Crystal, Space group, System, observed, Theory, Atomic volume [Å³/atom]
B2 CoAl, Pm-3m, -, -, RPBE, 11.9
NiWO4, P2/c, spins alternating (001) planes, NiWO4 (P2/c): volume = 10.65 Å³/atom (diffraction), GGA-PBEsol, 10.4
monoclinic VPtS4, P2/m, -, -, LDA, 16.8
hexagonal MgS2, P63/mmc, -, -, r²SCAN, 20.4
rhombohedral Co3Ge2Se2, R-3m, uniaxially strained by -2.4% along [0001], -, GGA-PBEsol, 14.1
orthorhombic ScNbZr2F6, Amm2, at 1.5 GPa, -, r²SCAN+rVV10, 13.6
trigonal Se, P3121, uniaxially strained by +2% along [11-20], unstrained Se (P3221): volume = 27.10 Å³/atom (diffraction), MACE-MPA-0+D3(BJ) (machine-learned potential), 28.9
GeHf5N8, I-4, -1% biaxial strain in the (001) plane, -, PET-OMat-S (machine-learned potential), 13.0
hexagonal BaAs2, P6/mmm, -, BaAs2 (Pc): volume = 28.99 Å³/atom (diffraction), GGA-PBE, 28.8
In3GaSe4, P3m1, +1% biaxial strain in the (0001) plane, -, PBE+D3(BJ), 28.6
3R-TaSe2, -, -, TaSe2 (P63/mmc): volume = 21.75 Å³/atom (diffraction), PBE+D3(BJ), 21.2
monoclinic Zn2CrP2O9, C2, -, -, PBE+U, 13.4